First-principles data

Compound; Symmetry; System; measured; Theory; Bulk modulus K [GPa]
Ti2TaNbRu4; P4/mmm; -; -; PET-OMat-S (machine-learned potential); 220
Ga3PAs2; Imm2; on the lattice of In3PAs2; -; DFT-PBEsol; 20
Sn2PbSi; R3m; -; -; PET-OMAD-S (machine-learned potential); 42
ZrAl2Sn; Pmm2; -; -; DFT-PBE; 84
FeCo2Ni; P4/mmm; -; -; EAM (force field); 161
Hf2PtCu; P4/mmm; -; -; SevenNet-l3i5 (machine-learned potential); 151
YGa2N3; P-3m1; -; -; PET-MAD-S 1.6 (machine-learned potential); 209
CdMn2ZnTe4; R3m; -; -; SevenNet-l3i5 (machine-learned potential); 38
GaAlAsSb; P3m1; -; -; DFT-PBE; 54
PbCdI4; P3m1; -; -; DFT (LDA); 18
PbBi; P-6m2; -; -; PBE+D3; 48
Th2AsO2I; P4mm; -; -; DFT (r2SCAN); 41
HfZrNb2O8; P-4m2; -; -; SevenNet-0 (machine-learned potential); 145
InGaAsBi; Pmm2; on the lattice of InGaAsSb; -; PET-OMAD-S (machine-learned potential); 57
Si; Ia-3; -; bulk modulus 117 GPa (Si-III (bc8), pressure derivative fixed at 5, compression); DFT (r2SCAN); 92
Ta2Al3; P4/m; -; -; DFT-PBEsol; 154
NiAg3; Pm-3m; -; -; EAM (force field); 118
MgCu5O6; P3m1; -; -; MACE-MPA-0 (machine-learned potential); 129
Sn3Ge4Se7; C2/m; -; -; PET-OMat-S (machine-learned potential); 43
TiSSe; P3m1; -; -; PBE+D3(BJ); 42
galena (PbS); -; -; bulk modulus 58.6 GPa (295 K, Voigt-Reuss-Hill average of measured elastic constants); rev-vdW-DF2; 57
RbLuAsI; R3m; -; -; DFT-PBEsol; 29
SiGe7; P-43m; -; -; PET-MAD-S 1.6 (machine-learned potential); 65
InN; -; at 3 GPa; InN (wurtzite, P63mc) at ambient pressure: bulk modulus 140 GPa (300 K, adiabatic, derived from measured elastic constants); DFT (r2SCAN); 154